DFT results

Compound & Symmetry & Case & experiment & Method & Remark & Result \\
\hline
Mn$_{2}$FeNi & P4/mmm, no. 123 & - & - & DFT-PBE & - & net moment 1.87 μB per atom \\
cinnabar-type HgSe & - & fixed HgS cell & unstrained HgSe (zinc blende, F-43m): hole mass = 0.78 m_e (single value) & PBE+D3(BJ) & doubtful & hole mass (harmonic mean over directions) 0.587 m_e \\
TaW & Cmme, no. 67 & +1% equibiaxial strain in (100) & - & DFT-r2SCAN & - & lattice constant a 3.195 Å; lattice constant b 4.667 Å; lattice constant c 9.161 Å; density 17.74 g/cm³; mean distance to the nearest neighbour 2.746 Å; shortest distance from Ta to its first shell of neighbours 2.791 Å \\
SiC$_{3}$ & P-4m2, no. 115 & +3% equibiaxial strain in (001) & - & DFT (LDA) & - & volume 8.3 Å³ per atom \\
Ti$_{3}$C$_{2}$ & R3m, no. 160 & - & - & DFT-PBE & - & lattice constant a 3.092 Å; lattice constant c 22.05 Å; density 4.572 g/cm³; mean distance to the nearest neighbour 2.096 Å; shortest distance from Ti to its first shell of neighbours 2.059 Å; longest distance from Ti to its first shell of neighbours 2.216 Å \\
GeSSe & P1, no. 1 & - & - & SevenNet-0 (machine-learned potential) & doubtful: it relaxed to a cell whose proportions differ from the given one's by over 8% & transverse speed of sound in a polycrystal 1.543 km/s; elastic Debye temperature 169.3 K \\
GaInN2 & R3m & - & In0.5Ga0.5N (alloy, wurtzite, P63mc): band gap = 1.75 eV (film, 295 K, optical absorption) & DFT-PBEsol & - & calculated band gap 0.18 eV \\
ordered Li$_{2}$Sn$_{0.5}$Si$_{0.5}$P$_{2}$ & Amm2, no. 38 & - & - & MACE-MPA-0 (machine-learned potential) & doubtful: it relaxed to a cell whose proportions differ from the given one's by over 8% & volume 18.3 Å³ per atom \\
ordered Sn$_{0.5}$Si$_{0.5}$C & P-4m2, no. 115 & -0.8% axial strain in the [100] direction & - & DFT-HSE06 & - & calculated band gap 1.90 eV \\
beta′-AgZn & Pm-3m & - & - & DFT-r2SCAN & - & density of states within about 0.2 eV of the Fermi level 0.239 states/eV per atom; mean Fermi velocity 14.68 10⁵ m/s \\
ordered Ge$_{0.25}$Si$_{0.75}$O$_{2}$ & C2, no. 5 & -1.6% equibiaxial strain in (100) & - & DFT-PBEsol & - & volume 14.3 Å³ per atom \\
CaCd2P2 & P-3m1 & +1.6% uniaxial strain along [11-20] & - & DFT-PBEsol & - & mean transverse strain -0.411 % \\
NaF & Fm-3m, no. 225 & fixed AgF cell & unstrained NaF (Fm-3m): highest zone-centre phonon = 250.5 cm⁻¹ & DFT-PBEsol & without LO-TO splitting & top optical phonon 148 cm⁻¹ \\
RbAgCuBr4 & P42/mmc & +1% biaxial strain in the (100) plane & - & DFT-PBEsol & - & volume 34.7 Å³ per atom \\
rutile MgF2 & P42/mnm & - & band gap = 12.0 eV & GW (G0W0@PBE) & - & calculated band gap 11.38 eV \\
ordered SnS$_{0.75}$Se$_{0.25}$Te & P3m1, no. 156 & +1.8% [11-20]/[1-100] shear strain & - & PBE+D3(BJ) & - & calculated band gap 0.00 eV \\
GeSi$_{14}$C & P3m1, no. 156 & - & - & GFN1-xTB (tight binding) & without LO-TO splitting & top optical phonon 645 cm⁻¹ \\
ordered Mg$_{0.5}$Zn$_{0.5}$O & P-4m2, no. 115 & +5.4% [110]/[001] shear strain & - & DFT-PBEsol & without LO-TO splitting & top optical phonon 602 cm⁻¹ \\
Mg3AlGaO6 & R3m & - & - & DFT-PBEsol & - & energy of formation -2.56 eV per atom \\
rhombohedral AgBiSe2 & R-3m & - & volume = 24.77 Å³/atom (diffraction) & PET-OMat-S (machine-learned potential) & - & volume 25.2 Å³ per atom \\
ordered Si$_{0.5}$Ge$_{0.5}$ & Cm, no. 8 & +1.5% axial strain in the [100] direction & - & GFN1-xTB (tight binding) & - & energy relative to the unstrained cell 1.946 meV/atom; uniaxial stress, positive in tension 1.683 GPa \\
Co$_{3}$Ag$_{3}$In$_{2}$Bi$_{2}$ & Pmm2, no. 25 & - & - & PET-OMat-S (machine-learned potential) & - & volume 20.4 Å³ per atom \\
BaAl$_{2}$ZrO$_{6}$ & R32, no. 155 & - & - & DFT (LDA) & - & hole mass (harmonic mean over directions) 1.075 m_e \\
MnPtF$_{6}$ & R-3, no. 148 & - & - & HSEsol & not the ground state & calculated band gap 2.12 eV \\